PBEsol, for the best-conducting or the mean polarisation gives YAuZn (space group Pnma) (wavelength: 633, thickness: 10) (remark: above a zero of ε1 at 4.04 eV that is too damped to count) a lowest plasmon excitation energy (polarization-averaged or polarized along the best-conducting direction) of 12.73 eV. DFT (r2SCAN) predicts that KW$_{2}$O$_{6}$ (space group No. 225) has a direction-averaged CLTE at 300 K (full QHA with r2SCAN) of 4.6 ppm/°C and a r²SCAN percentage of the remaining modes' thermal expansion offset at 300 K by modes that stiffen with increasing volume of 5 %. isotropic Eliashberg theory in PBEsol gives TiMoB (space group Cmcm) a superconducting critical temperature T$_{c}$ from the isotropic Eliashberg equations of 0.0 K. Measurements on CrSe (P63/mmc) find a volume of 17.69 Å³/atom (diffraction). r2SCAN+rVV10 predicts that CrSe (space group No. 131) has a V/N of 23 A^3/atom. the Bethe-Salpeter equation (on r2SCAN's bands) gives Rb$_{2}$InAlF$_{6}$ (space group No. 225) a lowest singlet exciton binding energy from the Bethe–Salpeter equation of 1.420 eV, a first bright exciton energy above S$_{1}$ of 0.000 meV, a total oscillator strength per unit volume of the lowest-energy bright exciton of 10.55 per nm³ and a singlet–triplet exchange splitting of the lowest exciton of 1732.0 meV. r2SCAN+rVV10 gives Ba2ZnI2Cl4 (space group I4/mmm) a V/N of 31 A^3/atom. optB86b-vdW gives Pb$_{2}$HgBr$_{6}$ (space group No. 162) a V/N of 34 A^3/atom. As measured, TaS3 (phase not stated) has a density of 5.959 g/cm³ (x-ray). r2SCAN+rVV10 gives TaS$_{3}$ (space group No. 11) a crystallographic density D$_{x}$ of 6.37 g/cc, a cohesive energy of 5.31 eV atom⁻¹ and a density of states at the Fermi level of 0.226 per eV per atom. DFT-PBEsol gives ThPo (space group No. 187) a V/N of 32 A^3/atom. hybrid DFT (HSE06) gives CaCO$_{3}$ (space group No. 2) a calculated energy band gap of 6.8 eV. r2SCAN+rVV10 gives GaAlAs$_{2}$ (space group No. 160) a V/N of 23 A^3/atom. PET-OMat, quasi-harmonic to first order (on a structure that the potential relaxed and DFT didn't) predicts that CaIrSi3 (space group I4mm) has a MLIP-predicted CLTE at T = 300 K, averaged over the three axes of 10.1 ppm/°C, an average coefficient of linear thermal expansion between 300 and 1000 K from a machine-learned interatomic potential of 10.9 ppm/°C, a Grüneisen γ (300 K, ML potential) of 1.56, an α$_{a}$(300 K) from a machine-learned interatomic potential of 15.7 ppm/°C, an α$_{b}$ (300 K, MLIP) of 15.7 ppm/°C and an α$_{c}$ (300 K, MLIP) of -1.3 ppm/°C. DFT-PBE predicts that BaRh3B2 (space group P6/mmm) has a ΔH$_{f}$ of -0.4 eV atom⁻¹. DFT (r2SCAN) predicts that CaSnBi$_{2}$ (space group No. 123) has a net magnetization of 0.0 μB/atom. DFT (r2SCAN) predicts that Zr$_{2}$ZnH$_{2}$ (space group No. 139) has a ρ(300 K) of 44 micro-ohm cm. DFT (r2SCAN) predicts that Li$_{2}$Pd (space group No. 164) has a lowest principal resistivity ρ$_{min}$ at 300 K (phonon scattering only) of 2.92 micro-ohm cm, a ρ$_{max}$/ρ$_{min}$ over crystal directions of 3.67, a r2SCAN electron-phonon resistivity at 77 K in the Ziman approximation of 0.86 micro-ohm cm, a r2SCAN phonon-limited TCR at 300 K of 0.381 % per K, a Drude relaxation time at 300 K (r2SCAN) of 24.4 fs and an unscreened plasma frequency ω$_{p}$ from the r²SCAN functional of 5.95 eV.